DFT (PBE) predicts that Mg₂TiGeO₆ (space group #146) (at 15 gigapascals) has a computed band gap of 3.5 eV.
WC gives zirconium titanium tungsten nitride (Zr₃Ti₃WN₇) (space group #8) a computed band gap of 0.0 eV.
PBE+D3(BJ) predicts that 4Hb-TaSe₂ (under biaxial strain of -2.4% in the (0001) plane) has a computed band gap of 0.0 eV. Experimentally, unstrained TaSe2 (phase not stated) has a band gap of 0 eV (a metal, no gap).
HSE03 gives magnesium cadmium zinc oxide (Mg₂CdZn₃O₆) (space group #156) (under biaxial strain of +2.4% in the (112̄0) plane) a computed band gap of 2.5 eV.
revTPSS gives chromium lead oxide (CrPb₂O₅) (space group #12) a computed band gap of 1.7 eV. Measurements on CrPb2O5 (C2/m) find a band gap of 2.2 eV (film, spectral photoconductivity).
DFT-LDA gives rock-salt InN (space group Fm-3m) (remark: doubtful: so small a gap may close between the k-points) a computed band gap of 0.0 eV. Measurements on InN (P63mc) find a band gap of 0.7 eV (300 K, direct).
HSE06 hybrid DFT predicts that HfPtS2Se2 (space group P3m1) has a computed band gap of 1.0 eV.
GFN1-xTB (tight binding) gives ordered W₀.₇₅Mo₀.₂₅Se₂ (space group #44) (under biaxial strain of -0.8% in the (010) plane) a computed band gap of 1.2 eV.
mBJ predicts that GeSb₂S₂Te₂ (space group #8) (at 1 gigapascals) (remark: doubtful: the gap is so narrow that the bands may be crossed or inverted) has a computed band gap of 0.1 eV.
HSE06@PBE gives Mg3ZnSi2O8 (space group R-3m) (+2.4% biaxial strain in the (0001) plane, other dimensions held) a computed band gap of 4.9 eV.
mBJ predicts that monoclinic HfO₂ has a computed band gap of 5.6 eV. Experiment gives it a band gap of 6.0 eV (monoclinic, approximate).
HSE06@PBE gives rubidium gold bromide (RbAu₂Br₃) (space group #63) (constrained to the CsAu₂Br₃ lattice) a computed band gap of 2.4 eV.